Al5BN3P3 (space group Cm), at 3 GPa by DFT (r2SCAN) -> calculated VBM–CBM gap 0.2 eV
intermetallic Ni$_2$In$_3$ (space group #164) by DFT (PBE) -> electronic density of states near the Fermi level (within about 0.2 eV) 0.330 states/eV per atom
hafnium titanate (space group #113), uniaxial strain ε = +0.5% along [100] by PET-OMAD-S (machine-learned potential) -> mean atomic volume 11 Å³/atom
GeBi$_2$Se$_2$Te$_2$, free-standing 2D crystal by DFT (r2SCAN) -> calculated VBM–CBM gap 0.3 eV
Hg3SSeTe (space group P3m1, No. 156), constrained to the Cd3SSeTe lattice by DFT (PBE) -> wavenumber of the lowest-lying optical phonon at the Brillouin zone centre (negative if imaginary) 16.11 1/cm
barium aluminum tantalate (space group #225), initialized in the C2/m phase by RPBE -> mean atomic volume 13 Å³/atom
niobium tantalum silicide (NbTaSi$_4$) (space group #22) by PET-OMat-S (machine-learned potential) -> wavenumber of the lowest-lying optical phonon at the Brillouin zone centre (negative if imaginary) 150.3 1/cm
Mg2HfSnO6 (space group R3) by HSE06+D3(BJ) -> calculated VBM–CBM gap 5.4 eV
germanium monosulfide, free-standing 2D crystal, at the lattice parameters of GeSe by hybrid DFT (HSE06) -> IP 5.8 eV
SnGe5Si10 (space group P1) by DFT (PBEsol) -> calculated minimum direct band gap 0.422 eV
rocksalt silver chloride (space group #225) by PET-OMat-S (machine-learned potential) -> mean atomic volume 22 Å³/atom [expt.: volume = 21.33 Å³/atom (diffraction)]
Hf$_3$Nb$_2$CN$_4$ (space group #166), shear strain of +3.6% between the [1$\bar{1}$00] and [0001] directions by DFT (PBEsol) -> mean nearest-neighbour distance 2.189 Å, minimum first-shell coordination distance d$_{min}$ of N 2.190 Å, distance from nitrogen to the furthest atom in its first coordination sphere 2.302 Å
2H-tungsten diselenide, under 3 GPa by MACE-MPA-0+D3(BJ) (machine-learned potential) -> mean atomic volume 20 Å³/atom [expt.: WSe2 (P63/mmc) at ambient pressure: volume = 20.26 Å³/atom (diffraction)]
lutetium iron silicide (Lu$_2$Fe$_8$Si) (space group #38) by DFT (PBE) -> a-axis length 3.916 Å, b-axis length 16.06 Å, c 5.009 Å
intermetallic Mn$_2$CoNi (space group #47), biaxially strained by +1% in the (001) plane by DFT (PBEsol) -> net spin moment 0.0 μB per atom
indium gallium aluminum antimonide (InGaAlSb$_3$) (space group #44), biaxially strained by +1% in the (100) plane by PET-OMat-S (machine-learned potential) -> strain energy E$_s$ 1.725 meV atom⁻¹, mean in-plane stress σ$_∥$ (positive = tensile) 0.849 GPa
KLaTi2O6 (space group Amm2) by DFT-LDA (remark: doubtful) -> reciprocal of the direction-averaged inverse hole effective mass 1.109 m_e, shear modulus (VRH average) 116.6 GPa, VRH-averaged elastic modulus E 294.6 GPa, Poisson's ratio (Voigt–Reuss–Hill average) 0.263, polycrystalline P-wave velocity 8.239 km/s
strontium zirconium tin oxide (Sr$_2$ZrSnO$_6$) (space group #25) by revTPSS -> calculated VBM–CBM gap 2.5 eV
thallium manganese fluoride (Tl$_4$MnF$_7$) (space group #119) by DFT (r2SCAN) -> calculated gap between occupied and unoccupied bands at the sampled k-points (may overestimate the band gap, reported as 0 below 0.1 eV) 1.25 eV
magnesium zinc oxide (Mg$_3$Zn$_5$O$_8$) (space group #6), uniaxial strain ε = +1% along [001] by DFT (r2SCAN) -> a-axis length 7.717 Å, b-axis length 3.244 Å, c 7.614 Å, density 4.615 g cm⁻³, mean nearest-neighbour distance 1.969 Å, minimum first-shell coordination distance d$_{min}$ of O 1.956 Å
rutile (titanium dioxide), ε$_{biax}$ = +1.5% in the (001) plane, all other strains zero by DFT (PBEsol) -> calculated minimum direct band gap 1.841 eV [expt.: unstrained TiO2 (rutile, P42/mnm): smallest direct gap = 3.2 eV]
intermetallic HfAl$_2$ (space group #227) by PET-OMat-S (machine-learned potential) -> shear modulus (VRH average) 84.29 GPa, VRH-averaged elastic modulus E 204.7 GPa, C$_{11}$ 245.8 GPa, C$_{12}$ 56.14 GPa, C$_{44}$ 77.90 GPa, Poisson's ratio (Voigt–Reuss–Hill average) 0.214
cubic aluminum antimonide by GW (G₀W₀@PBE) -> calculated VBM–CBM gap 1.7 eV [expt.: band gap = 1.6 eV]
CrW$_3$C$_2$N$_2$ (space group #42) by DFT (PBEsol) -> a-axis length 5.542 Å, b-axis length 5.666 Å, c 9.851 Å, density 14.07 g cm⁻³, mean nearest-neighbour distance 2.133 Å, minimum first-shell coordination distance d$_{min}$ of N 2.142 Å
GaAl$_2$As$_2$P (space group #8) by r²SCAN+D3(BJ) -> mean atomic volume 22 Å³/atom
sodium lithium germanide (Na$_3$LiGe$_4$) (space group #62) by PET-OMat-S+D3(BJ) (machine-learned potential) -> wavenumber of the lowest-lying optical phonon at the Brillouin zone centre (negative if imaginary) 30.11 1/cm
silver carbide (AgC$_6$) (space group #191), at the lattice parameters of CuC$_6$ by DFT (PBEsol) (remark: doubtful) -> mean bond length between the Ag site and its 12 nearest neighbours 2.405 Å
manganese(II) chloride (space group #12), uniaxial strain ε = +1% along [100] by vdW-DF-cx -> net spin moment 0.0 μB per atom
tungsten ditelluride, free-standing 2D crystal, +1% in-plane uniaxial strain perpendicular to the shortest lattice vector by DFT (PBEsol) -> electronic density of states near the Fermi level (within about 0.2 eV) 0.185 states/eV per atom, strain energy E$_s$ 1.285 meV atom⁻¹, uniaxial stress as force per unit width (positive for tension) 1.112 N/m
cubic strontium titanate by DFT (r2SCAN) -> effective mass of electrons 0.60 m_e [expt.: electron mass = 1.5 mₑ (a cyclotron mass, at a low temperature, by quantum oscillations, on electron-doped single crystals)]
thorium palladium hydride (ThPd$_2$H$_2$) (space group #191) by DFT-LDA -> calculated VBM–CBM gap 0.0 eV
chalcopyrite ZnSiP2 (space group I-42d) by DFT (PBEsol) (remark: doubtful) -> ε$_∞$ (isotropic average) 10.79, direction-averaged n(0) 3.285 [expt.: electronic permittivity = 9.26 (in the basal plane, 300 K, infrared reflectivity), refractive index = 3.06 (at 900 nm, in the basal plane, 300 K)]